Computed values

With r²SCAN+rVV10, we obtain for monoclinic ordered W0.25Mo0.75S0.5Se1.5 (Pm) a lattice parameter along the a axis of 5.659 Å, a unit cell dimension b of 3.270 Å and a length of lattice vector c of 13.01 Å.

With DFT (r2SCAN), we obtain for triclinic Fe5Co (P-1) a lattice parameter along the a axis of 2.845 Å, a unit cell dimension b of 4.734 Å, a length of lattice vector c of 5.696 Å, a calculated density of 8.101 g/cm^3, a mean nearest-neighbour distance of 2.446 Å and an average distance d_avg from Co to the 8 nearest atoms of 2.445 Å.

With r²SCAN+D3(BJ), we obtain for a Si substitutional on Sb (SiSb) in stibioclaudetite (SbAsO3) (1 in every 8 substituted) a lattice parameter along the a axis of 4.599 Å, a unit cell dimension b of 13.02 Å, a length of lattice vector c of 6.750 Å, an average distance from the dopant site to its 3 nearest neighbors of 1.652 Å and a volumetric strain based on volume per atom of 0.233 %.

With r²SCAN+D3(BJ), we obtain for a Ge substitutional on S (GeS) in 2H-gallium monosulfide (1 in every 16 substituted) a lattice parameter along the a axis of 3.633 Å, a length of lattice vector c of 15.04 Å, an average distance from the dopant site to its 3 nearest neighbors of 2.322 Å and a volumetric strain based on volume per atom of -0.102 %.

With DFT-PBEsol, we obtain for monoclinic ordered Pb2CdS1.5Se1.5 (C2/m) a lattice parameter along the a axis of 7.205 Å, a unit cell dimension b of 12.36 Å and a length of lattice vector c of 7.208 Å.

With DFT (r2SCAN), we obtain for a C substitutional on Si (CSi) in C40 tungsten silicide (1 in every 18 substituted) a lattice parameter along the a axis of 4.570 Å, a length of lattice vector c of 6.541 Å, an average distance from the dopant site to its 10 nearest neighbors of 2.571 Å and a volumetric strain based on volume per atom of -1.413 %.

Calculations on an In substitutional on Sn (InSn) (site 1 of 3) in orthorhombic AuSn4Sb3 (Pmn21) (1 in every 16 substituted) with DFT (r2SCAN) yield a lattice parameter along the a axis of 9.118 Å, a unit cell dimension b of 8.011 Å, a length of lattice vector c of 7.650 Å, an average distance from the dopant site to its 4 nearest neighbors of 2.844 Å and a volumetric strain based on volume per atom of -0.228 %.

Calculations on HfPt4Ni3 (C2/m) with DFT (r2SCAN) yield a lattice parameter along the a axis of 5.520 Å, a unit cell dimension b of 5.519 Å and a length of lattice vector c of 7.927 Å.

With r²SCAN+rVV10, we obtain for rhombohedral SnGeBi2Te5 (R3m) a lattice parameter along the a axis of 4.327 Å and a length of lattice vector c of 54.96 Å.

Calculations on trigonal Co3Pd2Ni3 (P3m1) with DFT-PBEsol yield a lattice parameter along the a axis of 2.565 Å and a length of lattice vector c of 16.34 Å.

Calculations on a Zn substitutional on Mn (ZnMn) (site 2 of 3) in tetragonal Mn3Fe2Pd2Ni3 (P4mm) (x_Zn = 16.7%) with DFT-PBEsol yield a lattice parameter along the a axis of 2.686 Å, a length of lattice vector c of 17.04 Å, an average distance from the dopant site to its 12 nearest neighbors of 2.557 Å and a volumetric strain based on volume per atom of -0.437 %.

Calculations on tetragonal Ti2Ag (I4/mmm) with DFT (r2SCAN) yield a lattice parameter along the a axis of 2.930 Å and a length of lattice vector c of 11.94 Å. As measured, it has a = 2.95 Å (MoSi2 type (C11b)).

Calculations on a Sr substitutional on Ca (SrCa) (14-fold site) in hexagonal Ca5As3 (P63/mcm) (1 in every 20 substituted) with DFT (r2SCAN) yield a lattice parameter along the a axis of 8.524 Å, a length of lattice vector c of 6.862 Å, an average distance from the dopant site to its 14 nearest neighbors of 3.465 Å and a volumetric strain based on volume per atom of 1.461 %.

Calculations on orthorhombic NaAgN2O4 (Fdd2) with DFT (r2SCAN) yield a lattice parameter along the a axis of 7.413 Å, a unit cell dimension b of 11.02 Å, a length of lattice vector c of 10.59 Å, a calculated density of 3.422 g/cm^3, a mean nearest-neighbour distance of 1.522 Å and a shortest nearest-neighbor distance of 1.261 Å. In experiments on it, a = 7.913, b = 10.857, c = 10.721 Å (diffraction, on the paper's own axes) and the density is 3.26 g/cm³ (II, 298 K).

With DFT (r2SCAN), we obtain for a Ni substitutional on Rh (NiRh) in rhombohedral InRhF6 (R-3) (1 in every 4 substituted) a lattice parameter along the a axis of 5.045 Å, a length of lattice vector c of 14.14 Å, an average distance from the dopant site to its 6 nearest neighbors of 1.961 Å and a volumetric strain based on volume per atom of -0.248 %.

With DFT (r2SCAN), we obtain for Ca substituting for Zr in BaZrO3 (I4/mcm) (25% Ca) a lattice parameter along the a axis of 5.993 Å, a length of lattice vector c of 8.590 Å, an average distance from the dopant site to its 6 nearest neighbors of 2.278 Å and a volumetric strain based on volume per atom of 3.743 %.

With r²SCAN+D3(BJ), we obtain for triclinic TiSn3S5Se3 (P1) a lattice parameter along the a axis of 3.659 Å, a unit cell dimension b of 6.398 Å and a length of lattice vector c of 12.53 Å.

With DFT (r2SCAN), we obtain for a Sn substitutional on In (SnIn) (site 1 of 2) in triclinic In2Al4N3P3 (P1) (1 in every 4 substituted) a lattice parameter along the a axis of 3.553 Å, a unit cell dimension b of 6.078 Å, a length of lattice vector c of 9.430 Å, an average distance from the dopant site to its 4 nearest neighbors of 2.332 Å and a volumetric strain based on volume per atom of 0.684 %.

Calculations on Al substituting for Zn in La6ZnBi2 (P-62m) (16.7% Al) with DFT (r2SCAN) yield a lattice parameter along the a axis of 8.747 Å, a length of lattice vector c of 4.505 Å, an average distance from the dopant site to its 6 nearest neighbors of 3.228 Å and a volumetric strain based on volume per atom of -0.107 %.

Calculations on an I substitutional on Se (ISe) in a sheet of ordered In0.5Ga0.5Se0.5Te0.5 (1 in every 9 substituted) with DFT (r2SCAN) yield a lattice parameter along the a axis of 4.125 Å, a vertical distance between the top and bottom atoms of 5.208 Å, an average distance from the dopant site to its 3 nearest neighbors of 2.956 Å and a relative variation of the area per atom of 3.000 %.

Calculations on a P substitutional on O (PO) in orthorhombic Lu5Sn3O (Fmmm) (1 in every 4 substituted) with DFT (r2SCAN) yield a lattice parameter along the a axis of 11.30 Å, a unit cell dimension b of 11.29 Å, a length of lattice vector c of 13.78 Å, an average distance from the dopant site to its 4 nearest neighbors of 2.479 Å and a volumetric strain based on volume per atom of 2.428 %.

Calculations on a Lu substitutional on Sn (LuSn) in ilmenite cadmium metastannate (R-3) (1 in every 8 substituted) with DFT-PBEsol yield a lattice parameter along the a axis of 5.509 Å, a length of lattice vector c of 14.89 Å, an average distance from the dopant site to its 6 nearest neighbors of 2.199 Å and a volumetric strain based on volume per atom of 0.581 %.

With DFT (r2SCAN), we obtain for B substituting for N (next to 3 Hf and 3 Nb) in HfTiNbN3 (P3m1) (1 in 27) a lattice parameter along the a axis of 3.128 Å, a length of lattice vector c of 7.603 Å, an average distance from the dopant site to its 6 nearest neighbors of 2.203 Å and a volumetric strain based on volume per atom of 0.866 %.

With hybrid DFT (HSE06), we obtain for monoclinic LuBiO4 (C2/c) a lattice parameter along the a axis of 7.214 Å, a unit cell dimension b of 11.02 Å and a length of lattice vector c of 5.193 Å.

Calculations on a Re substitutional on In (ReIn) in orthorhombic perovskite lanthanum indium oxide (1 in every 8 substituted) with DFT (r2SCAN) yield a lattice parameter along the a axis of 5.979 Å, a unit cell dimension b of 8.182 Å, a length of lattice vector c of 5.696 Å, an average distance from the dopant site to its 6 nearest neighbors of 2.103 Å and a volumetric strain based on volume per atom of -1.023 %.

Calculations on a Zr substitutional on Hf (ZrHf) (site 1 of 2) in trigonal ordered HfTa0.5Nb1.5N3 (P3m1) (1 in every 8 substituted) with DFT (r2SCAN) yield a lattice parameter along the a axis of 3.020 Å, a length of lattice vector c of 16.64 Å, an average distance from the dopant site to its 6 nearest neighbors of 2.258 Å and a volumetric strain based on volume per atom of 0.140 %.

With DFT (r2SCAN), we obtain for rhombohedral TiHf2NbC4 (R3m) a lattice parameter along the a axis of 3.205 Å, a length of lattice vector c of 31.27 Å, a calculated density of 9.776 g/cm^3, a mean nearest-neighbour distance of 2.249 Å and a shortest nearest-neighbor distance of 2.220 Å.

Calculations on a Na substitutional on Ge (NaGe) in A15 triniobium germanide (1 in every 8 substituted) with DFT (r2SCAN) yield a lattice parameter along the a axis of 5.169 Å, an average distance from the dopant site to its 12 nearest neighbors of 2.985 Å and a volumetric strain based on volume per atom of 1.287 %.

Calculations on hexagonal Zr2V3Ru (P63/mmc) with DFT (r2SCAN) yield a lattice parameter along the a axis of 5.281 Å and a length of lattice vector c of 8.184 Å.

Calculations on triclinic GeSi13 (P1) with DFT (r2SCAN) yield a lattice parameter along the a axis of 5.461 Å, a unit cell dimension b of 6.684 Å and a length of lattice vector c of 8.627 Å.

With DFT (r2SCAN), we obtain for cubic HfNi15Mn16 (Fm-3m) a lattice parameter along the a axis of 11.76 Å.

Calculations on a Sb substitutional on Ge (SbGe) in triclinic Y6Ge2SnSe3 (P-1) (1 in every 6 substituted) with DFT (r2SCAN) yield a lattice parameter along the a axis of 4.182 Å, a unit cell dimension b of 8.414 Å, a length of lattice vector c of 9.387 Å, an average distance from the dopant site to its 6 nearest neighbors of 3.016 Å and a volumetric strain based on volume per atom of 0.901 %.